Simulation summary

Calculations on orthorhombic In2ScGaN4 (Cmmm, No. 65) with HSE06 (remark: without LO-TO splitting) yield a highest Γ-point phonon frequency of 659 cm^-1.
Calculations on monoclinic Mn2CaSb2 (P2_1/m, No. 11) (same cell size and shape as CaMn2Bi2) with r²SCAN (remark: doubtful; without LO-TO splitting) yield a highest Γ-point phonon frequency of 201 cm^-1.
Calculations on Ag7Sn (Fm-3m) with LDA (remark: without LO-TO splitting) yield a highest Γ-point phonon frequency of 179 cm^-1.
Calculations on Ga3In2Bi5 (I-4m2) with PET-OMat-S (machine-learned potential) (remark: without LO-TO splitting) yield a highest Γ-point phonon frequency of 170 cm^-1.
With HSEsol, we obtain for orthorhombic InNi2Zn (Pmm2, No. 25) (same cell size and shape as ZnPt2In) (remark: without LO-TO splitting) a highest Γ-point phonon frequency of 165 cm^-1.
With r²SCAN, we obtain for Zn2SSe (I-42d) (-0.5% biaxial strain in the (110) plane) (remark: without LO-TO splitting) a highest Γ-point phonon frequency of 316 cm^-1.
Calculations on cubic AlZnAgSc (F-43m, No. 216) (biaxial ε_∥ = +1%, (001) plane) with GGA-PBEsol (remark: without LO-TO splitting) yield a highest Γ-point phonon frequency of 247 cm^-1.
Calculations on TaAg2Cu3 (P4mm) with HSE06 (remark: without LO-TO splitting) yield a highest Γ-point phonon frequency of 210 cm^-1.
With r²SCAN, we obtain for tetragonal PbGe7 (I-42m, No. 121) (remark: without LO-TO splitting) a highest Γ-point phonon frequency of 279 cm^-1.
Calculations on CdZnSn2O6 (R3) with MACE-MPA-0 (machine-learned potential) (remark: without LO-TO splitting) yield a highest Γ-point phonon frequency of 585 cm^-1.
Calculations on trigonal MoHfSe2Te2 (P-3m1, No. 164) with optB88-vdW (remark: without LO-TO splitting) yield a highest Γ-point phonon frequency of 240 cm^-1.
With GGA-PBEsol, we obtain for trigonal ZrInNaF6 (P312, No. 149) (remark: without LO-TO splitting) a highest Γ-point phonon frequency of 557 cm^-1.
With rVV10, we obtain for trigonal Mn3LiS4F2 (P-3m1, No. 164) (remark: without LO-TO splitting) a highest Γ-point phonon frequency of 347 cm^-1.
With r²SCAN, we obtain for CsCl-type ZnMn (remark: without LO-TO splitting) a highest Γ-point phonon frequency of 215 cm^-1.
Calculations on monoclinic Li3SiF7 (Cm, No. 8) with GGA-PBEsol (remark: without LO-TO splitting) yield a highest Γ-point phonon frequency of 750 cm^-1.
Calculations on tetragonal PtMo (P4/mmm, No. 123) with HSE12s (remark: without LO-TO splitting) yield a highest Γ-point phonon frequency of 198 cm^-1.
With GGA-PBEsol, we obtain for Ba2SrCaCu (P4/mmm) (remark: without LO-TO splitting) a highest Γ-point phonon frequency of 184 cm^-1.
With GGA-PBEsol, we obtain for tetragonal BaN2 (I4/mmm, No. 139) (remark: without LO-TO splitting) a highest Γ-point phonon frequency of 1578 cm^-1.
Calculations on tetragonal Zn2ZrCd (P4/mmm, No. 123) with PET-MAD-S 1.6 (machine-learned potential) (remark: doubtful: it relaxed to a cell whose proportions differ from the given one's by over 8%; without LO-TO splitting) yield a highest Γ-point phonon frequency of 193 cm^-1.
Calculations on rhombohedral Al4C3 (R-3m) (+3.6% shear strain between [0001] and [11-20]) with MACE-MPA-0+D3(BJ) (machine-learned potential) (remark: without LO-TO splitting) yield a highest Γ-point phonon frequency of 796 cm^-1. Experiment gives unstrained Al4C3 (R-3m) a highest zone-centre phonon of 864.4 cm⁻¹ (powder, Raman).
With GGA-PBEsol, we obtain for tetragonal HgRb2GeSe4 (I-42m, No. 121) (biaxial ε_∥ = -1%, (100) plane) (remark: without LO-TO splitting) a highest Γ-point phonon frequency of 265 cm^-1.
Calculations on rhombohedral SiGe3 (R-3m, No. 166) with r²SCAN (remark: without LO-TO splitting) yield a highest Γ-point phonon frequency of 470 cm^-1.
With r²SCAN, we obtain for cubic RhAgCs2Cl6 (Fm-3m, No. 225) (remark: without LO-TO splitting) a highest Γ-point phonon frequency of 296 cm^-1.
Calculations on monoclinic PbPdS4 (C2/m, No. 12) with r2SCAN+D3(BJ) (remark: without LO-TO splitting) yield a highest Γ-point phonon frequency of 324 cm^-1.